compound & symmetry & case & method & remark & result & lab value \\
\hline
CoPtW2 & I4/mmm & neutral Co-site vacancy, supercell size: 36 atoms & r2SCAN+rVV10 & - & D(E) averaged from about 0.4 eV below to about 0.4 eV above E_F 0.636 states/eV per atom & - \\
NbMnRuIr & F-43m & (110) surface, 6.5 Å film & TM & - & D(E) averaged from about 0.2 eV below to about 0.2 eV above E_F 0.748 states/eV per atom; spin polarisation near the Fermi level 25.46 %; largest on-site spin moment 3.835 μB & - \\
EuIr2 & Fd-3m & - & GGA-PBEsol & - & net magnetization 2.1 μ_B/atom & - \\
ordered PbSnS1.5Se0.5 & P4mm & (110) slab, thickness t = 14.7 Å & DFT-LDA & - & EA 3.9 eV & - \\
HfTa3Mn8 & P3m1 & Co substituting for Mn (site 4 of 4), 12.5% Co & HSE06 hybrid DFT & - & largest on-site spin moment 3.769 μB & - \\
Na2PdCl6 (sodium hexachloropalladate) & - & neutral antisite Na on the Pd sublattice in a sheet, 36-atom simulation cell, with respect to the elemental phases & r2SCAN meta-GGA & - & E_f 2.8 eV & - \\
Al3Mn2Ni & P4/mmm & (110) slab, thickness t = 3.9 Å & PBEsol+DMFT & - & maximum PM-phase persistent d-shell moment 3.523 μB; highest instantaneous on-site magnetic moment of the d electrons 3.656 μB & - \\
AuCuSi2Sr & I-4m2 & - & GGA-PBEsol & - & D(E) averaged from about 0.2 eV below to about 0.2 eV above E_F 0.311 states/eV per atom; Hill shear modulus 52.03 GPa; polycrystalline Young's modulus (Hill) 132.4 GPa; second-order elastic constant C11 167.2 GPa; second-order elastic constant C12 36.03 GPa; second-order elastic constant C13 75.43 GPa & - \\
SrBi2O4 & C2/m & - & DFT-LDA & - & calculated max. energy gap near E_F 2.596 eV; calculated occupied-unoccupied gap 2.596 eV & - \\
MgZn2-type Ag2K & - & La atom occupying a K lattice site, 1 out of 12 & HSE06 hybrid DFT & doubtful & substitution energy E_sub -0.6 eV & - \\
Fe3Ta2Ti & P4/mmm & neutral Fe-site vacancy (14-fold site), supercell size: 24 atoms & GGA-PBEsol & - & D(E) averaged from about 0.4 eV below to about 0.4 eV above E_F 0.827 states/eV per atom; spin polarisation near the Fermi level 40.42 %; cell spin magnetic moment 4.872 μB; largest on-site spin moment 1.083 μB & - \\
ordered Sn0.5Ge0.5Se0.5Te0.5 & R3m & (11-20) slab, thickness t = 8.4 Å & GGA-PBEsol & - & calculated VBM–CBM gap 0.6 eV & - \\
Co4Ti5W & P4/mmm & - & SevenNet-l3i5 (machine-learned potential) & - & heat of formation -0.4 eV/atom & - \\
CdHg3Zn3Te7 & R3m & neutral Zn-on-Hg antisite (site 2 of 3), 42-atom cell & HSE06 hybrid DFT & - & calculated max. energy gap near E_F 0.854 eV; calculated occupied-unoccupied gap 0.854 eV & - \\
RbAg3Se2 & C2/m & neutral Se interstitial, 36-atom cell & HSE06 hybrid DFT & - & calculated max. energy gap near E_F 1.179 eV; calculated occupied-unoccupied gap 1.179 eV & - \\
WC-type zirconium monotelluride & - & S atom occupying a Te lattice site, 1 out of 18 & r2SCAN meta-GGA & - & substitution energy E_sub -0.9 eV & - \\
BaCd2K2Te4 & P-1 & Cu atom occupying a Cd lattice site, 1 out of 6 & r2SCAN meta-GGA & doubtful: the result may have an error that comes from the set-up or the analysis & average distance from the dopant site to its 4 nearest neighbors 2.833 Å & - \\
In5Ga3As8 & Pmm2 & S substituting for As (site 1 of 6), 1 in 16 & SevenNet-0 (machine-learned potential) & - & substitution energy E_sub -0.4 eV & - \\
LaScO3 (lanthanum scandium oxide) & P2_1/m & - & r2SCAN+rVV10 & - & calculated direct band gap 4.305 eV & LaScO3 (Pnma): band gap 6.0 eV (onset of optical conductivity) \\
Ir5MgSc6 & C2/m & Rh atom occupying an Ir lattice site (site 1 of 3), 1 out of 10 & BEEF-vdW & - & D(E) averaged from about 0.4 eV below to about 0.4 eV above E_F 0.410 states/eV per atom & - \\
Pb4CdSe2STe2 & Cm & - & HSE06 hybrid DFT & - & ρ 7.831 g/cm^3; mean NN distance 2.994 Å; cell parameter a 35.81 Å; unit cell dimension b 4.358 Å; cell length c 7.552 Å; lattice parameter β (conventional cell) 93.99 ° & - \\
Al3Ta2 & Fdd2 & (100) slab, thickness t = 9.1 Å & DFT-LDA & doubtful: it includes the strain energy of another functional's geometry & surface energy per unit area 1.9 J/m2 & - \\
zincblende zinc polonide & - & Ag atom occupying a Zn lattice site, 1 out of 16 & HSE06 hybrid DFT & - & calculated max. energy gap near E_F 0.356 eV; calculated occupied-unoccupied gap 0.000 eV & - \\
TaSe3 (tantalum triselenide) & P2_1/m & Sr atom occupying a Ta lattice site (site 1 of 2), 1 out of 12 & HSE06 hybrid DFT & - & D(E) averaged from about 0.4 eV below to about 0.4 eV above E_F 0.100 states/eV per atom & - \\